HSE06 run on Al2N4SiZn (Pm, monoclinic) finished: V/N = 10 Å3/atom
r2SCAN run on AlInN2 (Pmn21, orthorhombic), -1.6% uniaxial strain along [010] finished: V/N = 13 Å3/atom
HSE06+D3 run on InSiTe3 (P-31m, trigonal) finished: V/N = 31 Å3/atom
HSE06+D3(BJ) run on BiIn2SbSe4Te2 (Cm, monoclinic) finished: V/N = 27 Å3/atom
SevenNet-l3i5 (machine-learned potential) run on Pt3Au2Cu (P-3m1), -0.5% uniaxial strain along [1-100] finished: V/N = 16 Å3/atom
PBEsol run on HgMg2O3 (P4/nmm, tetragonal) finished: V/N = 11 Å3/atom
PET-OMat-S (machine-learned potential) run on As2B3GaPSb (Cm, monoclinic) finished: V/N = 17 Å3/atom
SOGGA run on InNbNi2 (Fm-3m, cubic) finished: V/N = 14 Å3/atom
r2SCAN+D3(BJ)-ATM+SOC run on AgCdCuGeTe4 (I-4, tetragonal) finished: V/N = 30 Å3/atom
HSE06+D3(BJ) run on copper(II) metasilicate (Pmma, orthorhombic) (remark: not the ground state) finished: V/N = 11 Å3/atom [experiment: CuSiO3 (R-3): volume = 15.50 Å³/atom (diffraction)]
r2SCAN run on cadmium(II) selenide (Pmmn, orthorhombic) finished: V/N = 31 Å3/atom [experiment: CdSe (P63mc): volume = 28.05 Å³/atom (diffraction)]
rVV10 run on stannous sulfide (P21/m, monoclinic) finished: V/N = 26 Å3/atom [experiment: SnS (Pnma): volume = 24.54 Å³/atom (diffraction)]
vdW-DF2 run on CdInAsS (R3m) finished: V/N = 30 Å3/atom
HISS run on B19′ NiTi, +2% uniaxial strain along [100] finished: V/N = 13 Å3/atom [experiment: unstrained NiTi (P21/m): volume = 13.70 Å³/atom (diffraction)]
LDA run on BiOY3 (Pm-3m, cubic) finished: V/N = 21 Å3/atom
MACE-MPA-0 (machine-learned potential) run on HgPbSe4Sn2 (Pmmm, orthorhombic) finished: V/N = 27 Å3/atom